DFT (r2SCAN) gives Fe5PdNi6 (Cmmm) a net spin moment of 1.56 μB/atom.
DFT (r2SCAN) predicts that Hf4VRuN4 (Cm) has a mean Ru-site bond distance (CN = 3) of 2.133 Å.
DFT (PBEsol) predicts that ZrTiN2H2 (P4mm) (remark: without LO-TO splitting) has a top zone-centre optical mode of 1050 cm⁻¹.
DFT (PBEsol) predicts that Ga2CS (I-42d) has a C13 of 83.94 GPa, a C33 of 170.7 GPa, a C44 of 89.82 GPa, a Poisson's ratio νH in the Hill approximation of 0.252, a polycrystalline longitudinal elastic wave velocity vl of 6.427 km s⁻¹ and a vt (polycrystal) of 3.699 km s⁻¹.
SevenNet-0 (machine-learned potential) gives monoclinic Cu2GeS3 (Cc) (-3% biaxial strain in the (100) plane, other dimensions held) an energy relative to the unstrained structure of 18.38 meV per atom and an average in-plane normal stress (+ tensile, − compressive) of -5.524 GPa.
DFT (r2SCAN) predicts that In3PBi2 (P4/mmm) has a volume of 26.2 Å^3/atom.
DFT (PBEsol) gives Pb4CdS4Se (R3m) a mh* (harmonic average over directions) of 0.192 m0.
DFT (PBEsol) predicts that Rb3RhH6 (Fm-3m) has an E_f of -0.35 eV atom⁻¹.
DFT (r2SCAN) predicts that NaLiGaSbS4 (P2/m) has an average electron effective mass of 0.46 m0.
DFT (r2SCAN) predicts that PbRhF6 (R-3) (in the SnRhF6 lattice) has a density of states within about 0.2 eV of the Fermi energy of 0.677 states/eV per atom, a spin polarisation near the Fermi level of -95.75 % and a highest spin magnetic moment among all atomic sites of 0.618 μ_B.
DFT (PBEsol) predicts that Y2Mo2O7 (Fd-3m) (-1% biaxial strain in the (001) plane) has a net spin moment of 0.36 μB/atom.
hybrid DFT (HSE06) predicts that Ru2CoPt4Ag (P4/mmm) has a density of states within about 0.2 eV of the Fermi energy of 0.391 states/eV per atom, a spin polarisation near the Fermi level of -15.53 % and a highest spin magnetic moment among all atomic sites of 2.566 μ_B.
DFT (r2SCAN) predicts that Pb2BiTaO6 (P4/mmm) has an E_f of -1.66 eV atom⁻¹.
DFT (r2SCAN) gives BaRhRuSn2 (P4/nmm) a volumetric mass density of 8.227 g/cm³, an average nearest-neighbor distance of 2.855 Å, a cell length a of 4.613 Å, a lattice constant c of 10.98 Å and a mean Ru-site bond distance (CN = 5) of 2.714 Å.
PET-OMAD-S (machine-learned potential) gives Sn3Ge3SeS3Te2 (P1) (P1 ordering, 38% unlike pairs) (remark: doubtful: the cells may differ in a second way, such as a distortion that only some of them made, so their differences needn't come from the stated change) a total energy with respect to the Cm-ordered phase of 2.038 meV per atom.
BLYP predicts that cubic antiperovskite Ba3SnO (+3% equibiaxial strain in (001)) has an energy relative to the unstrained structure of 11.18 meV per atom and an average in-plane normal stress (+ tensile, − compressive) of 1.708 GPa.
HSE06@PBE gives NaAuO2 (Cmcm) (+3% axial strain in the [010] direction) a calculated Eg of 2.88 eV.
DFT (r2SCAN) predicts that Sn6Ge5Si5 (P3m1) (-1% biaxial strain in the (0001) plane) has a lattice strain Δd/d0 of the (0001) planes of 0.367 %.
DFT (PBEsol) gives Hf2GeSiO8 (P-4m2) (+1% biaxial strain in the (001) plane) a lowest zone-centre optic mode frequency (negative when imaginary) of -92.89 cm⁻¹, an average high-frequency dielectric constant of 4.058, a static refractive index n(0) averaged over directions of 2.014 and a linear birefringence (e-ray index minus o-ray index) of 0.021.
Experimentally, C20H10N2 (P-1) at ambient pressure has a volume of 10.24 Å³/atom (100 K, diffraction). PBEsol+D3 gives C20H10N2 (P-1) (at a pressure of 3 GPa) a volume of 8.4 Å^3/atom.
MACE-MPA-0 (machine-learned potential) gives Re4Fe2PtNi3 (P4mm) an E_f of 0.12 eV atom⁻¹.
DFT (PBEsol) predicts that In2GaPSb2 (I-4m2) has a bulk modulus B of 52 GPa.
DFT (r2SCAN) gives ScCrO4 (I41/amd) (spins ferromagnetic) a volume of 11.7 Å^3/atom.
DFT (r2SCAN) predicts that BaPbHf2O6 (Fm-3m) has a calculated minimum direct band gap of 3.667 eV.